Simulation summary

With DFT-PBE, we obtain for ZrSi2N4 (space group Pm) (ε_[010] = -3.6%, uniaxial) a cell volume per atom of 12.1 Å3/atom. With DFT-r2SCAN, we obtain for NbAs (space group I41md) a cell volume per atom of 17.6 Å3/atom. In experiments on it, the volume is 17.39 Å³/atom (diffraction). With DFT-PBEsol, we obtain for CdSnSi2O7 (space group C2) an orientationally averaged effective hole mass (harmonic average) of 1.786 m0. Calculations on rutile nickel fluoride (space group P42/mnm) (ε_biax = -1.6% in the (001) plane) with DFT-r2SCAN yield a magnetic moment of 0.00 Bohr magnetons per atom. With HSEsol, we obtain for YNbO4 (yttrium niobate) (space group P2/c) a computed band gap E_g of 4.90 eV. Experiment gives YNbO4 (monoclinic fergusonite, C2/c) a band gap of 4.55 eV (powder, UV-vis diffuse reflectance). With PBE+D3(BJ), we obtain for SnSSe (space group P-3m1) (ε_biax = +0.5% in the (0001) plane) a cell volume per atom of 24.1 Å3/atom. Calculations on SnSe (space group Fm-3m) (on the lattice of PbSe) with DFT-PBE yield a G_VRH of 25.05 GPa, a modulus of elasticity (Hill average) of 60.49 GPa, a stiffness matrix element C11 of 85.73 GPa, a stiffness matrix element C12 of 8.83 GPa, a stiffness matrix element C44 of 18.67 GPa and a Poisson's ratio (Hill) of 0.207. In the lab, unstrained SnSe (Pnma) shows a Poisson's ratio of 0.37 (ultrasonic pulse echo). In the lab, unstrained SnSe (α, Pnma) shows a shear modulus of 16 GPa and a Young's modulus of 39 GPa. Calculations on cubic CsCdCl3 (space group Pm-3m) with DFT-PBE (remark: without LO-TO splitting) yield a highest phonon wavenumber at q = 0 (without LO–TO splitting) of 204 cm^-1.